- high-temperature V3O5 [C2/c]: r2SCAN+U computed band gap 0.0 eV; vs observed: V3O5 (monoclinic, low-temperature, P2/c): optical gap = 0.62 eV (below the 430 K transition, optical data)
- tetragonal Ag2CsF5 [I4_1md, tetragonal]: r2SCAN+rVV10 net magnetic moment μ 0.0 μ_B/atom
- AuCl [Cmcm]: r2SCAN+rVV10 ρ 8.12 g/cm³, E_hull (compound itself excluded from the hull) 57 meV/atom, atomisation energy per atom 2.82 eV per atom; vs observed: AuCl (I41/amd): cohesive energy = 2.73 eV per atom (heats of formation); AuCl (orthorhombic): density = 7.6 g/cm³ (298 K)
- monoclinic V3Li5O8 [C2, monoclinic]: DFT-r2SCAN ΔHf -2.5 eV per atom
- trigonal HfKCsF6 [P3m1, trigonal]: DFT-HSE06 ΔHf -3.6 eV per atom
- hexagonal Li2O2 [P63/mmc]: QSGW with the vertex vertex-corrected QSGW band gap 6.93 eV, vertex-corrected QSGW direct band gap 6.93 eV; vs observed: optical gap = 3.0 eV (powder, 295 K, UV/Vis diffuse reflectance)
- monoclinic SnSrSiO5 [C2/c, monoclinic]: PBEsol, fully quasi-harmonic full-QHA αV/3 at 300 K (PBEsol) 4.9 ppm/°C
- cubic Bi4Au3Gd3 [I-43d, cubic]: DFT-r2SCAN net magnetic moment μ 0.0 μ_B/atom
- tetragonal CrBrF2 [I4_1/amd, tetragonal]: r2SCAN+U ρ 3.61 g/cm³, E_hull (compound itself excluded from the hull) 34 meV/atom
- trigonal AlOF [P31m, trigonal]: r2SCAN+D4 net magnetic moment μ 0.0 μ_B/atom
- orthorhombic Ga3Ni5 [Cmmm, orthorhombic]: DFT-r2SCAN average volume per atom 12 Å^3/atom; vs observed: volume = 11.92 Å³/atom (diffraction)
- rhombohedral CdNa4P2 [R-3m, rhombohedral]: DFT-r2SCAN computed band gap 1.2 eV
- Lu2O3 [Fddd]: DFT-PBE net magnetic moment μ 0.0 μ_B/atom
- triclinic P4S12 [P1, triclinic]: r2SCAN+D4 net magnetic moment μ 0.0 μ_B/atom
- cubic SnGaV6 [Pm-3, cubic]: DFT-PBE net magnetic moment μ 0.2 μ_B/atom
- monoclinic Co6La [C2/m, monoclinic]: DFT-PBE net magnetic moment μ 1.2 μ_B/atom